compound, space group, theory, atomic volume [Å³ per atom], experiment
trigonal YZr2Mo6, P-3m1, GGA-PBE, 19, -
ordered inverse spinel magnesium orthostannate, P4122, r²SCAN, 12, -
orthorhombic WSiB, Cmcm, r²SCAN, 11, -
tetragonal ordered Ba0.5Sr0.5FeO3, P4/mmm, r2SCAN+U, 12, -
copper monobromide-IV, P4/nmm, r2SCAN+D4, 22, CuBr (F-43m): volume = 23.09 Å³/atom (diffraction)
NaLaS2, Cm, r²SCAN, 25, -
orthorhombic In2CrGeO8, Amm2, GGA-PBE, 14, -
rhombohedral Hf7Ti4N12, R-3m, r²SCAN, 11, -
orthorhombic CaLa2Pt2, Cmmm, r2SCAN+rVV10, 28, -
orthorhombic SrAl2Se4, Cccm, r2SCAN+rVV10, 27, -
orthorhombic RaSrNi2Si2, Pmc21, r²SCAN, 24, -
triclinic Na3Al3(PO4)4, P-1, r²SCAN, 11, -
NaBaSrPt, P3m1, r²SCAN, 43, -
monoclinic BiICl2, C2, vdW-DF3-opt2, 36, -
LuCoNi, Imma, r²SCAN, 14, -
hexagonal ZrMnAs, P-62m, r²SCAN, 17, -
rhombohedral LiBiF6 (lithium hexafluorobismuthate), R-3, r2SCAN+rVV10, 13, volume = 13.55 Å³/atom (diffraction)
trigonal BiCuTe2, P3m1, r2SCAN+rVV10, 29, -
monoclinic IF5 (iodine(V) fluoride), Cm, vdW-DF-cx, 18, IF5 (C2/c): volume = 15.91 Å³/atom (diffraction)
orthorhombic NaLaTi2O6 (sodium lanthanum titanate), Pmc21, r²SCAN, 12, -
B2 lanthanum monosulphide, -, r²SCAN, 23, LaS (Fm-3m): volume = 24.24 Å³/atom (diffraction)
Y2CuO2Cl3, P3m1, r2SCAN+rVV10, 19, -
orthorhombic LaPdGe, Imm2, r²SCAN, 22, -
rhombohedral La2GeCl2, R-3m, r2SCAN+rVV10, 31, -